| Compound | Space group | System | Functional | Result | experimental value |
|---|---|---|---|---|---|
| AuRhTa$_{12}$Sb$_{2}$ | No. 25 | - | LDA | DOS near E$_{F}$ (about ±0.4 eV) 0.848 states/eV per atom | - |
| Hf$_{2}$CSe | No. 194 | biaxial ε$_{∥}$ = +2.4%, (0001) plane | SCAN | volume per atom 16.1 Å^3/atom | - |
| rock-salt HgSe | No. 225 | I4/mmm before relaxation | r²SCAN | DOS near E$_{F}$ (about ±0.2 eV) 0.506 states/eV per atom; average Fermi velocity 6.012 10⁵ m/s; ΔE relative to the B1 phase 0.00 meV per atom | - |
| B$_{5}$P$_{2}$AsSb$_{2}$ | No. 5 | - | AM05 | theoretical band gap E$_{g}$ 1.00 eV | - |
| CO2 | Pbcn | at 2 GPa | HSE06+D3 | longest C bond length in the first coordination shell 1.161 Å | - |
| GaInS$_{3}$ | No. 169 | biaxial ε$_{∥}$ = +2%, (0001) plane | GGA-PBEsol | theoretical band gap E$_{g}$ 2.03 eV | unstrained GaInS3 (P61): band gap 2.73 eV (imaging spectroscopic ellipsometry) |
| GaPtTiLi | No. 216 | - | WC | volume per atom 14.0 Å^3/atom | - |
| Zr4InGa | C2/m | - | r²SCAN | average of the 12 shortest interatomic distances from the Zr site 3.141 Å | - |